Computed values

## In<sub>4</sub>GeO<sub>8</sub> [C2/m]
DFT-PBEsol results
formation energy from the elements: -1.59 eV atom⁻¹

## Y<sub>2</sub>Cl<sub>3</sub>Br<sub>3</sub> [Pm]
DFT-PBEsol results
formation energy from the elements: -2.20 eV atom⁻¹

## Ni-Cu-Al compound NiCuAl<sub>2</sub> [P3m1]
DFT-PBE results
average volume per atom: 13.6 Å^3/atom

## FeNi<sub>2</sub>F<sub>9</sub> (iron nickel fluoride) [P-3m1]
DFT (r2SCAN) results
net magnetic moment μ: 0.00 μB/atom

## HfZr<sub>2</sub>Nb<sub>2</sub>N<sub>5</sub> (hafnium zirconium niobium nitride) [I4mm]
SevenNet-l3i5 (machine-learned potential) results
bulk elastic modulus: 267 GPa

## cubic strontium titanate, +2% biaxial strain in the (001) plane
GW (G0W0 from LDA) results
computed minimum direct band gap: 3.704 eV
lab value: unstrained SrTiO3 (perovskite, Pm-3m): smallest direct gap = 3.75 eV (ellipsometry)

## cubic antiperovskite Sr<sub>3</sub>NP
DFT-PBEsol results
average volume per atom: 25.2 Å^3/atom

## tetragonal BaSrHf₂O₆ [#123], P = 4.5 GPa
PET-OMat-S+D3(BJ) (machine-learned potential) results
average volume per atom: 13.9 Å^3/atom

## nickel bromide, 2D sheet
DFT (r2SCAN) results
E<sub>vac</sub> − E<sub>VBM</sub>: 6.66 eV

## Sc<sub>4</sub>O<sub>4</sub>TeSe [Cmmm]
DFT (r2SCAN) results
computed band gap: 0.98 eV

## ScGaN2 [P4/mmm], +0.8% uniaxial strain along [110]
DFT-PBEsol results
average volume per atom: 10.6 Å^3/atom

## ScBiAl<sub>2</sub>O<sub>6</sub> (scandium bismuth aluminum oxide) [R3], on the lattice of ScBiFe2O6
hybrid DFT (HSE06) results
computed minimum direct band gap: 4.609 eV

## Cd<sub>3</sub>S<sub>2</sub>Se [Cm]
HSE06@PBE results
computed band gap: 1.79 eV

## zinc-blende aluminum arsenide, +1% biaxial strain in the (001) plane
GW (G0W0 from PBE) results
computed band gap: 1.98 eV
lab value: unstrained AlAs (F-43m): band gap = 2.23 eV

## 1T-TiSe2 [P-3m1]
optB88-vdW results
remark: without LO-TO splitting
highest Γ-point phonon frequency: 282 cm^-1

## Sr<sub>2</sub>HfFeO<sub>6</sub> (strontium hafnium iron oxide) [Fm-3m], spins ferromagnetic
revPBE results
average volume per atom: 12.6 Å^3/atom

## Rb<sub>2</sub>SnPbI<sub>6</sub> (rubidium tin lead iodide) [P4/mmm]
DFT-PBEsol results
formation energy from the elements: -1.07 eV atom⁻¹

## Ag<sub>2</sub>PdH<sub>2</sub> (silver palladium hydride) [I4/mmm]
rSCAN results
remark: doubtful: it includes the strain energy of another functional's geometry
formation energy from the elements: 0.09 eV atom⁻¹

## beta-yttrium disilicate, -2% biaxial strain in the (100) plane
DFT-PBEsol results
computed minimum direct band gap: 4.809 eV

## Hf3TiAl2C2 [P-3m1], +1.5% biaxial strain in the (0001) plane
DFT-PBE results
average volume per atom: 16.5 Å^3/atom

## Ni11Ge2Se4 [P4mm], +2.4% biaxial strain in the (001) plane
rev-vdW-DF2 results
average volume per atom: 14.2 Å^3/atom

## SrMgSe2 [R-3m], +1.5% biaxial strain in the (0001) plane
PBEsol+D3 results
average volume per atom: 24.9 Å^3/atom

## Mn-Co-Ni compound MnCoNi<sub>6</sub> [P4/mmm]
DFT-PBEsol results
N(E) within ~0.2 eV of E<sub>F</sub>: 1.180 states/eV per atom
spin polarization near the Fermi level: -60.88 %
max. atomic spin moment m<sub>s</sub>: 3.224 Bohr magnetons

## GaAl<sub>3</sub>P<sub>2</sub>As<sub>2</sub> [P3m1]
r2SCAN+D3(BJ) results
reciprocal of the direction-averaged inverse hole effective mass: 0.284 m₀